- triclinic NaTlB2S6 (space group P1): Slack's formula on r²SCAN+rVV10's elastic constants Slack-model lattice thermal conductivity κ_L at 300 K 0.9 W/m-K
- cubic CsSnBr3 (space group Pm-3m): Slack's formula on r²SCAN+rVV10's elastic constants Slack-model lattice thermal conductivity κ_L at 300 K 1.2 W/m-K [expt.: thermal conductivity = 0.6 W/(m K) (295 K)]
- rhombohedral CuPaCl6 (space group R-3): Slack's formula on r²SCAN's elastic constants Slack-model lattice thermal conductivity κ_L at 300 K 1.1 W/m-K
- Sr4Re7O28Cl (space group P1): Slack's formula on r²SCAN's elastic constants Slack-model lattice thermal conductivity κ_L at 300 K 0.2 W/m-K
- PtGe2O6 (space group P42/mnm): Slack's formula on r²SCAN's elastic constants Slack-model lattice thermal conductivity κ_L at 300 K 10.5 W/m-K
- rhombohedral BaPtF6 (space group R-3): Slack's formula on r²SCAN's elastic constants Slack-model lattice thermal conductivity κ_L at 300 K 3.1 W/m-K
- hexagonal GaRhO3 (space group P6_3/mmc): Slack's formula on r²SCAN's elastic constants Slack-model lattice thermal conductivity κ_L at 300 K 13.7 W/m-K
- Li2UO4 (space group C2/m): Slack's formula on r²SCAN's elastic constants Slack-model lattice thermal conductivity κ_L at 300 K 5.0 W/m-K
- Eu3MgSi2O8 (space group C2/c): Slack's formula on r²SCAN's elastic constants Slack-model lattice thermal conductivity κ_L at 300 K 4.4 W/m-K
- triclinic TlGaSn2Se6 (space group P1): Slack's formula on r²SCAN+rVV10's elastic constants Slack-model lattice thermal conductivity κ_L at 300 K 0.6 W/m-K
- hexagonal Sm2OSeF2 (space group P6_3/m): Slack's formula on r²SCAN's elastic constants Slack-model lattice thermal conductivity κ_L at 300 K 2.9 W/m-K
- anti-K2NiF4-type K4OBr2: Slack's formula on r²SCAN+rVV10's elastic constants Slack-model lattice thermal conductivity κ_L at 300 K 1.2 W/m-K